According to DFT-r2SCAN, Hf2TiO3N2 (Cmc21, no. 36) has a volume per atom of 13.1 Å3/atom. According to DFT-r2SCAN, KSc2Hf2N5 (R-3m) has a volume per atom of 12.8 Å3/atom. At the DFT-r2SCAN level, Ac (Fm-3m) (no spin) shows a volume per atom of 46.2 Å3/atom. As measured, ThCo5 (P6/mmm) has a volume of 14.43 Å³/atom (diffraction). At the DFT-r2SCAN level, ThCo5 (P6/mmm) shows a volume per atom of 14.1 Å3/atom. At the DFT-r2SCAN level, the Ti-W-Bi compound TiWBi (P4/nmm, no. 129) shows a volume per atom of 21.2 Å3/atom. According to DFT-r2SCAN, BaLa2Ru2Ge2O (P4/nmm, no. 129) has a volume per atom of 22.4 Å3/atom. As measured, HgAl2S4 (I-4) has a volume of 22.07 Å³/atom (diffraction). According to r²SCAN+rVV10, HgAl2S4 (P-42c) has a volume per atom of 22.3 Å3/atom. According to DFT-r2SCAN, the Sc-Ag-Zn compound Sc2AgZn (Fm-3m, no. 225) has a volume per atom of 19.3 Å3/atom.